DFT results

Within DFT (PBE), the point defect v_{N}⁰ (site 1 of 4) in Hf2ZrTiN4 (space group Pmm2) (supercell of 32 atoms) is found to have an average outward relaxation of the first-neighbor shell around the defect of 0.025 Å and a largest atomic shift in the host crystal of 0.055 Å.
D022 VNi3(100) surface (d_slab = 3.5 Å) was studied in SevenNet-0 (machine-learned potential), where its surface formation energy equals 2.4 J m⁻².
PdNiSi2(010) surface (space group Pmc21) (d_slab = 5.8 Å) was studied in DFT-LDA, where its workfunction equals 4.5 eV.
PdSeS(001) surface (space group P21/c) (d_slab = 8.7 Å) was studied in DFT (PBEsol), where its D(E) averaged from about 0.2 eV below to about 0.2 eV above E_F equals 0.324 states/eV per atom.
Within SCAN, SnSi5GeC5 (space group Pm) is found to have a D(E) averaged from about 0.4 eV below to about 0.4 eV above E_F of 0.071 states/eV per atom.
InGaAlP3(11-20) surface (space group P3m1) (d_slab = 5.9 Å) was studied in MS2 (remark: doubtful: it includes the strain energy of another functional's geometry), where its surface formation energy equals 0.9 J m⁻².
Within PBE+D3(BJ), a freestanding sheet of CdI2-type stannic selenide (3-layer-thick film) is found to have an energy of cleavage of 0.4 J m⁻².
Within DFT (PBE), PdNiBi2(11-20) surface (space group P-3m1) (d_slab = 8.4 Å) is found to have a computed bandgap of 0.0 eV.
The point defect S_{Cl} in Ca2AsCl (space group P3m1) (sublattice concentration 1/9) was studied in LAK (remark: doubtful: it includes the strain energy of another functional's geometry), where its ΔE_sub equals 1.7 eV.
platinum was studied in SevenNet-0 (machine-learned potential), where its cell volume per atom equals 16 Å³ per atom. Measurements on it find a volume of 15.08 Å³/atom (diffraction).
Within DFT (PBE), the (001) surface of CoCu2 (space group I4/mmm) (5.6 Å film) is found to have a net spin moment of 0.6 μB per atom.
Within DFT-LDA, B3As2Sb(100) surface (space group Imm2) (d_slab = 3.5 Å) is found to have an ionisation energy of 5.4 eV.
Within DFT (PBEsol), the (110) surface of CoFe (space group Pm-3m) (9.9 Å film) is found to have a net spin moment of 2.2 μB per atom.
A sheet of orthorhombic GeS (space group Pnma) (3 layers) was studied in PBE0@PBE, where its computed bandgap equals 2.6 eV. Experiment gives GeS (Pnma) a band gap of 1.6 eV (nanostructure, 60 layers, absorption edge).
Within DFT (PBEsol), CoNiSi4(11-20) surface (space group R-3m) (d_slab = 3.8 Å) is found to have a surface formation energy of 1.7 J m⁻².
zinc-blende ZnSe (space group F-43m) was studied in PET-OMat-S+D3(BJ) (machine-learned potential), where its cell volume per atom equals 23 Å³ per atom. Experiment gives ZnSe (F-43m) a volume of 22.76 Å³/atom (diffraction).
The (110) surface of L10 AuCu (space group P4/mmm) (10.1 Å film) was studied in DFT (PBE), where its surface formation energy equals 1.1 J m⁻².
A thin film exposing the (11-20) face of calcium disilicide (thickness of about 10 Å, with substitution of the outermost Ca by Ba) was studied in DFT (PBEsol), where its computed bandgap equals 0.0 eV.
The point defect C_{N} (site 2 of 2) in β-trisilicon tetranitride (sublattice concentration 1/16) was studied in HSE06@PBE, where its computed max. energy gap near E_F equals 3.215 eV, its computed E_LUMO − E_HOMO equals 1.895 eV, its total spin moment per cell equals 1 μB and its maximum spin magnetic moment on a single atom equals 0.225 μB. Experimentally, undoped Si3N4 (amorphous) has a band gap of 5.0 eV (approximate value).
Within DFT (PBEsol), Cu substituting for Li in LiHg3 (space group P63/mmc) (under +1.2% of biaxial strain in the (0001) plane, 1 in 6) is found to have a unit-cell parameter a of 6.318 Å, a unit-cell edge length c of 4.648 Å, a mean dopant-site bond length (CN = 12) of 3.034 Å and an atomic volume change ΔΩ/Ω_0 of -1.329 %.
A neutral S vacancy (site 4 of 4) in NbWMo2S8 (space group Pmm2) (24-atom cell, from the pure elements) was studied in PBE+D3(BJ), where its energy of formation equals 3.3 eV.
Within DFT-LDA, the point defect v_{Ga}⁰ (next to 1 As and 3 Sb) in Ga2AsSb (space group P3m1) (supercell of 36 atoms) is found to have a computed E_LUMO − E_HOMO of 0.000 eV.
Within DFT (PBE), NiAgIn3 (space group P3m1) is found to have a cell volume per atom of 21 Å³ per atom.
GaAlO3 (space group R-3) was studied in PBE0@PBE, where its computed smallest direct gap equals 6.331 eV. When GaAlO3 (alloy, R-3c) is measured, the band gap is 6.45 eV (film, XPS energy-loss onset).